formula; space group; system; experiment; method; remark; result
monoclinic CoFe2MnB2; Cm; -; -; PET-OMat-S (machine-learned potential); -; formation energy -0.30 eV/atom
monoclinic ZrHfS4; P2/m; (100) in-plane biaxial strain of +2%, no out-of-plane cell relaxation; -; PBE+D3(BJ); -; minimum optical phonon frequency ω_min at the Γ point (imaginary modes negative) 59.21 cm⁻¹
rhombohedral MoSTe; R3m; (0001) in-plane biaxial strain of -2.4%, no out-of-plane cell relaxation; -; GW (G0W0@PBE); -; calculated energy gap 0.84 eV
cubic HgMgTe2; Fd-3m; -; -; PET-MAD-S 1.6 (machine-learned potential); -; "highest Gamma-point phonon wavenumber of the calculated cell 208.5 cm⁻¹; energy relative to the ordered P4/mmm structure 42.89 meV/atom"
trigonal Hg3SeTe2; P-3m1; -; -; DFT-PBEsol; -; formation energy -0.06 eV/atom
tetragonal TiZrSe4; P-4m2; P = 1 GPa; TiZrSe4 (P2/m) at ambient pressure: volume = 23.13 Å³/atom (diffraction); DFT-PBE; -; atomic volume 23.1 Å3/atom
tetragonal indium arsenide (InAs); P4/nmm; -; -; PBE+D3(BJ); doubtful; avg. Fermi velocity v_F 5.138 10⁵ m/s
rock-salt SnTe; Fm-3m; +1.6% uniaxial strain along [110]; unstrained SnTe (Fm-3m): volume = 31.45 Å³/atom (diffraction); PET-MAD-S 1.6 (machine-learned potential); -; atomic volume 32.8 Å3/atom
rhombohedral Al4GaN5; R3m; -; -; DFT-PBEsol; -; formation energy -1.27 eV/atom
MoWO6; -; ultrathin sheet; -; DFT-PBE; doubtful; work function 8.43 eV
FeCoPtNi; Pmmm; -; Fe0.25Co0.25Ni0.25Pt0.25 (alloy, Fm-3m): saturation moment per atom = 1.456 μB (50 K, isothermal magnetization curve); PW91; -; net magnetization 1.44 Bohr magnetons per atom
PdNi3Ge2Si2; Pm; -2% uniaxial strain along [100]; -; DFT-PBE; -; "density of states within about 0.2 eV of the Fermi energy 0.309 states/eV per atom; strain energy 3.071 meV/atom; uniaxial stress (tension positive) -3.356 GPa"
ScMoGa2; Pmm2; +2% biaxial strain in the (001) plane, other dimensions held; -; SCAN; -; "density of states within about 0.2 eV of the Fermi energy 0.611 states/eV per atom; avg. Fermi velocity v_F 3.316 10⁵ m/s; strain energy 11.89 meV/atom; direction-averaged in-plane stress σ_ip (positive for tension) 5.313 GPa"
trigonal Sn2NiAu; P-3m1; -; -; PET-OMat-S (machine-learned potential); -; atomic volume 20.2 Å3/atom
GeSb2S2Te2; R3m; -; -; rVV10; -; atomic volume 27.9 Å3/atom
monoclinic Cu5In3O4; Cm; under biaxial strain of -2% in the (010) plane; -; DFT-PBEsol; doubtful: the average over energy may be far from the value at the Fermi level itself, and can even change the other way; density of states within about 0.4 eV of the Fermi energy 0.197 states/eV per atom